First-principles data

We ran PBEsol+SOC on hexagonal BaCo2H6 in P6/mmm, hexagonal and found that its largest on-site spin moment is 1.106 μB and its magnitude of the largest atomic orbital magnetic moment is 0.081 μB.

We ran rev-vdW-DF2 on CuCl2 in C2/m (on the lattice of CuBr2) and found that its largest on-site spin moment is 0.464 μB. In experiments on unstrained CuCl2 (monoclinic layered, C2/m), the ordered moment is 0.5 μB (for Cu, 2 K, neutron powder diffraction).

When wolframite-type NiMoO4 in P2/c (-3% biaxial strain in the (001) plane) is calculated with PBEsol+U, the largest on-site spin moment is 1.759 μB. Measurements on unstrained NiMoO4 (C2/m) find an ordered moment of 1.62 μB (for Ni, 1.5 K, neutron powder diffraction).

We ran DFT-r2SCAN on Ni3AgO4 in Fm-3m and found that its largest on-site spin moment is 0.510 μB.